DFT results

1. W4Os3B3 (space group P63mc), no spin: r2SCAN meta-GGA mean atomic volume 12.2 A^3/atom
2. MgBF$_{6}$H (space group #67): r2SCAN+rVV10 mean atomic volume 11.8 A^3/atom
3. NaLu2OF5 (space group P1): r2SCAN meta-GGA mean atomic volume 11.5 A^3/atom
4. LiHfOsSb (space group F-43m): r2SCAN meta-GGA mean atomic volume 16.5 A^3/atom
5. Ti5CrSb2 (space group P-4m2): r2SCAN meta-GGA mean atomic volume 17.3 A^3/atom
6. MnTa2O6 (space group P42/mnm): PBE+U mean atomic volume 12.2 A^3/atom [experiment: MnTa2O6 (Pbcn): volume 11.71 Å³/atom (diffraction)]
7. tetragonal Co$_{3}$La$_{4}$O$_{10}$: r2SCAN+U mean atomic volume 12.2 A^3/atom
8. CrF$_{2}$ (space group #61): r2SCAN+U mean atomic volume 12.3 A^3/atom [experiment: CrF2 (P21/c): volume 12.96 Å³/atom (diffraction)]